[r2SCAN+rVV10] rhombohedral Zr2As2Te (space group R-3m, No. 166): atomic volume = 23.4 Å^3/atom
[r2SCAN] orthorhombic HfSi2N4 (space group Pnma, No. 62): atomic volume = 11.8 Å^3/atom
[r2SCAN] monoclinic Mn3Co2Ge5 (space group P2_1/m, No. 11): atomic volume = 16.0 Å^3/atom
[r2SCAN+D4] trigonal Ag2Bi4Se7 (space group P-3m1, No. 164): atomic volume = 28.1 Å^3/atom
[r2SCAN] Ba2InNbO6 (space group Fm-3m): atomic volume = 14.3 Å^3/atom
[r2SCAN+rVV10] trigonal Cr2Bi3 (space group P-3m1, No. 164): atomic volume = 26.6 Å^3/atom
[r2SCAN+rVV10] triclinic Cu4AuPO4 (space group P-1, No. 2): atomic volume = 11.7 Å^3/atom
[r2SCAN] hexagonal Mn3ZrN3 (space group P6_3/mmc, No. 194): atomic volume = 11.8 Å^3/atom
[r2SCAN] monoclinic CuHgF7 (space group C2/c, No. 15): atomic volume = 15.7 Å^3/atom
[r2SCAN] monoclinic TiTa3C (space group P2_1/m, No. 11): atomic volume = 15.6 Å^3/atom
[r2SCAN+rVV10] rhombohedral Mo2CoAs3 (space group R-3c, No. 167): atomic volume = 15.7 Å^3/atom
[r2SCAN+U] orthorhombic nickelous chloride (space group Pbcn, No. 60): atomic volume = 19.1 Å^3/atom; vs experimental value: NiCl2 (R-3m): volume = 20.31 Å³/atom (diffraction)
[r2SCAN] triclinic GdAl22O34 (space group P-1, No. 2): atomic volume = 10.7 Å^3/atom
[r2SCAN+U] orthorhombic Cr2WO6 (space group Pbcn, No. 60): atomic volume = 10.4 Å^3/atom; vs experimental value: Cr2WO6 (P42/mnm): volume = 10.35 Å³/atom (diffraction)
[r2SCAN] triclinic Si3B4 (space group P-1, No. 2): atomic volume = 12.9 Å^3/atom
[r2SCAN] La2Ti2O7 (space group Cmc21): atomic volume = 12.7 Å^3/atom; vs experimental value: La2Ti2O7 (P21): volume = 12.65 Å³/atom (diffraction)
[r2SCAN] BaN2 (space group C2/c): atomic volume = 18.6 Å^3/atom; vs experimental value: volume = 18.39 Å³/atom (295 K, diffraction)
[HSE06] cubic La2Tc3O9 (space group I23, No. 197): atomic volume = 13.3 Å^3/atom
[r2SCAN] orthorhombic LiFe2NbO6 (space group Pbcn, No. 60): atomic volume = 11.1 Å^3/atom
[r2SCAN] trigonal Pt2Au2ZrO5 (space group P-3m1, No. 164): atomic volume = 14.3 Å^3/atom
[r2SCAN+U] orthorhombic NiGaO3 (space group Pnma, No. 62): atomic volume = 10.1 Å^3/atom
[r2SCAN+U] orthorhombic barium cuprate (space group Pnma, No. 62): atomic volume = 16.1 Å^3/atom
[r2SCAN+U+rVV10] rhombohedral Ni14O13F2 (space group R-3m, No. 166): atomic volume = 9.3 Å^3/atom
[r2SCAN] triclinic Sr2Cu2IrO5 (space group P-1, No. 2): atomic volume = 13.7 Å^3/atom